compound, symmetry, system, theory, remark, result, observed
TaN, P-62m, "+1.6% biaxial strain in the (0001) plane, other dimensions held", r2SCAN, -, lowest optical phonon at the zone centre (negative if imaginary) 145.1 cm⁻¹, -
B8 BaO, -, under biaxial strain of -1% in the (11-20) plane, sX-LDA, -, "calculated smallest direct gap 3.537 eV; energy relative to the unstrained cell 2.193 meV/atom; mean in-plane stress, positive in tension -1.548 GPa", "unstrained BaO (NaCl type, Fm-3m): smallest direct gap 3.98 eV (single crystal, 2 K, direct gap at X point)"
Pb2S3SeSn2, "R3m, No. 160", -, r2SCAN, -, energy of formation -0.55 eV/atom, -
CoMo3, Immm, +0.5% uniaxial strain along [001], SevenNet-l3i5 (machine-learned potential), -, lowest optical phonon at the zone centre (negative if imaginary) 71.20 cm⁻¹, -
hexagonal La2O3, P-3m1, +5.4% shear strain between [1-100] and [0001], HSE06+BSE, doubtful, binding energy of the lowest direct exciton 0.494 eV; energy of the lowest bright exciton 4.905 eV; refractive index at 589 nm with excitons 2.206, unstrained La2O3 (P-3m1): refractive index 1.89 (at 2000 nm)
zinc-blende ZnSe, F-43m, -, r2SCAN+D3(BJ)-ATM, -, volume 22.5 Å³/atom, volume 22.76 Å³/atom (diffraction)
Cs2GeHgSe4, "I-42m, No. 121", uniaxial strain ε = -3.6% along [110], r2SCAN+rVV10+SOC, -, "energy relative to the unstrained cell 2.454 meV/atom; uniaxial stress, positive in tension -0.691 GPa", -
stannite Cu2CdSiTe4, I-42m, "-3% uniaxial strain along [100], other dimensions held", sX-LDA, -, calculated band gap 1.29 eV, -
IrSnSr, "P4/nmm, No. 129", -, PBEsol, -, lowest optical phonon at the zone centre (negative if imaginary) 73.64 cm⁻¹, -
C2CuNa, "P4/mmm, No. 123", uniaxial strain ε = -1% along [100], mBEEF, -, volume 17.2 Å³/atom, -
hexagonal CW, -, under biaxial strain of +3% in the (11-20) plane, HSE06, -, calculated band gap 0.00 eV, "unstrained CW (P-6m2): band gap 0 eV (a metal, no gap)"
BaPdAlGa, R3m, -, HSE06, -, elastic constant C13 21.07 GPa; elastic constant C33 76.21 GPa; elastic constant C44 11.94 GPa; Poisson's ratio (Hill average) 0.318; longitudinal speed of sound in a polycrystal 3.877 km/s; transverse speed of sound in a polycrystal 2.004 km/s, -
MoReS3Te, "P3m1, No. 156", -, rVV10, -, lowest optical phonon at the zone centre (negative if imaginary) 23.09 cm⁻¹, -
Al2Ga4N4PSb, "Cm, No. 8", -, r2SCAN+SOC, -, volume 14.6 Å³/atom, -
Al6PtSi2, "P-62m, No. 189", -, MACE-MPA-0 (machine-learned potential), -, elastic constant C44 18.80 GPa; Poisson's ratio (Hill average) 0.395; longitudinal speed of sound in a polycrystal 5.246 km/s; transverse speed of sound in a polycrystal 2.183 km/s; elastic Debye temperature 289.7 K, -
GePbSi2Sn4, "Cm, No. 8", under biaxial strain of -1.5% in the (001) plane, HSE06, -, volume 29.2 Å³/atom, -
As4CaP2Sr5, "Amm2, No. 38", -, PET-OMAD-S (machine-learned potential), -, energy of formation -1.08 eV/atom, -
Al2CsKSi2, "P4mm, No. 99", -, r2SCAN, -, density 2.756 g/cm³; mean distance to the nearest neighbour 2.863 Å; lattice constant a 4.259 Å; lattice constant c 9.374 Å; mean distance from the Cs site to its 8 nearest neighbours 3.771 Å, -
InSb2ScSe6, "Pm, No. 6", -, rVV10, -, energy of formation -0.65 eV/atom, -
IrMn, "Cmmm, No. 65", -, PBEsol+SOC, not the ground state, net moment 0.68 μB/atom, -
BaGeSr, "F-43m, No. 216", -, LDA, -, lowest optical phonon at the zone centre (negative if imaginary) 97.86 cm⁻¹, -
MoPt2, Immm, -1% uniaxial strain along [100], HSE06, -, calculated band gap 0.00 eV, -
KLaRbS3TeY, "Pm, No. 6", -, r2SCAN, -, volume 31.0 Å³/atom, -
HfOS2Zn, "Cc, No. 9", -, HSE06, doubtful, mean electron mass 0.69 m_e, -